ilmenite-type MgGeO3 [R-3, no. 148] by PBEsol => directional harmonic mean hole mass ⟨1/mh*⟩⁻¹ 1.960 m_0
trigonal CuHfF6 [P-3, no. 147] by HSE06 => maximum local spin moment 0.877 μ_B
cubic GaMn2Ta [Fm-3m, no. 225] by r2SCAN+rVV10 => formation energy -0.20 eV/atom
SmScSi [I4/mmm] by PBEsol => volume 23.5 A^3/atom [experiment: volume = 23.48 Å³/atom (diffraction)]
rhombohedral PbSrF6 [R-3, no. 148] by SevenNet-0 (machine-learned potential) => single-crystal elastic constant C44 33.50 GPa, Voigt-Reuss-Hill Poisson ratio ν_VRH 0.218, polycrystalline longitudinal sound velocity 3.438 km/s, vt (polycrystal) 2.064 km/s, Debye temperature derived from elastic moduli 247.6 K
rhombohedral Al3Cu3Ag [R3m, no. 160] by LDA => volume 13.4 A^3/atom
rhombohedral RhCsS2 [R3m, no. 160] by r²SCAN => computed band gap 1.36 eV
ZrSe2 [R-3m], on the lattice of ZrS2 by r2SCAN+D3(BJ) => N(E) within ~0.2 eV of EF 0.056 states/eV per atom
B2 ScAg by PBEsol => N(E) within ~0.2 eV of EF 0.835 states/eV per atom, average electron speed at the Fermi level 4.428 10⁵ m/s
WZr2Se3Te3 [Cm], at 4 GPa by rVV10 => volume 24.5 A^3/atom
CaPbCl4 [C2/m] by r2SCAN-L (remark: doubtful) => directional harmonic mean hole mass ⟨1/mh*⟩⁻¹ 1.031 m_0
hexagonal AlPd3SnNi [P-6m2, no. 187] by PBEsol => formation energy -0.52 eV/atom
hexagonal Sn2InPd3 [P6/mmm, no. 191], P6/mmm order with 30% unlike pairs by PET-OMAD-S (machine-learned potential) => volume 19.8 A^3/atom
tetragonal Zn5NiTi [P4/mmm, no. 123], +0.8% biaxial strain in the (001) plane by PBEsol => N(E) within ~0.2 eV of EF 0.445 states/eV per atom, mean in-plane stress (negative in compression) 0.635 GPa
Zr2TaC2 [C2/c] by HSE06 => computed band gap 0.00 eV
orthorhombic HfSi2O6 [C222, no. 21], at 10 GPa by mBJ => conduction-band effective mass 1.69 m_0
RbBaAs [P-62m] by r²SCAN => conduction-band effective mass 0.22 m_0
rhombohedral C4F6 [R-3m, no. 166], at 4.5 GPa by HSE06+BSE => binding energy Eb of the lowest-energy direct exciton 4.298 eV, photon energy of the first optically allowed exciton resonance 6.209 eV, refractive index at 589 nm including excitonic effects 1.563
rhombohedral BiTi2As [R-3m, no. 166] by HSE06 => minimum optical phonon frequency ω_min at the Γ point (imaginary modes negative) 112.8 cm-1
tetragonal Al4NiCo5Ta2 [I4/mmm, no. 139] by PBEsol => volume 12.1 A^3/atom
trigonal ordered PtS0.6Se1.2Te0.2 [P3m1, no. 156] by HSE06+D3(BJ) (remark: doubtful: it includes the strain energy of another functional's geometry) => formation energy -0.44 eV/atom
monoclinic CrW3Ta2N6 [C2/m, no. 12] by PET-OMat-S (machine-learned potential) => formation energy -0.55 eV/atom
rhombohedral Li3SbS3 [R-3, no. 148], +2% biaxial strain in the (0001) plane by HSE06 => computed band gap 2.83 eV
BaVAsO6 [P312] by PET-MAD-S 1.6 (machine-learned potential) => bulk modulus B 109 GPa
tetragonal In2ZnTi [P4/mmm, no. 123] by r²SCAN => N(E) within ~0.2 eV of EF 0.314 states/eV per atom, average electron speed at the Fermi level 6.225 10⁵ m/s, polycrystalline shear modulus in the Voigt-Reuss-Hill approximation 55.07 GPa, aggregate Young's modulus Y (VRH) 138.2 GPa, single-crystal elastic constant C11 170.9 GPa, single-crystal elastic constant C12 54.82 GPa
AgGaS2 [P3m1], on the lattice of AgAlS2 by PET-OMat-S (machine-learned potential) => single-crystal elastic constant C11 103.8 GPa, single-crystal elastic constant C12 73.99 GPa, single-crystal elastic constant C13 55.02 GPa, single-crystal elastic constant C33 182.2 GPa, single-crystal elastic constant C44 8.93 GPa
La3Au3Sb4 [I-43d] by LMBJ => computed band gap 0.70 eV [experiment: band gap = 0.15 eV (polycrystal, optical reflectivity)]
SNF3 [Pnma] by DD-PBE0 => computed minimum direct energy gap 9.633 eV
tetragonal Al2HgPo4 [I-4, no. 82], +3% biaxial strain in the (001) plane by HSE06 => cell parameter a 6.575 Å, cell length c 11.81 Å, volumetric mass density 7.093 g/cm^3, avg. NN distance rNN 2.772 Å, shortest center-to-vertex distance in the Hg coordination polyhedron 2.965 Å, longest center-to-vertex distance in the Hg coordination polyhedron 2.965 Å
monoclinic FeNi2 [P2/m, no. 10] by MACE-MPA-0 (machine-learned potential) (remark: without LO-TO splitting) => top zone-centre optical mode 255 cm-1
tetragonal PdSc5Si4 [P4/mmm, no. 123] by PBEsol+DMFT => largest lasting magnetic moment of any d shell in the paramagnetic regime 0.019 μ_B, maximum equal-time d-shell moment 0.767 μ_B, quasiparticle mass renormalisation 1.001
hexagonal Cu5Ta [P-62m, no. 189] by r²SCAN (remark: doubtful: two programs disagree under PBEsol) => index of refraction n for 193 nm light 1.026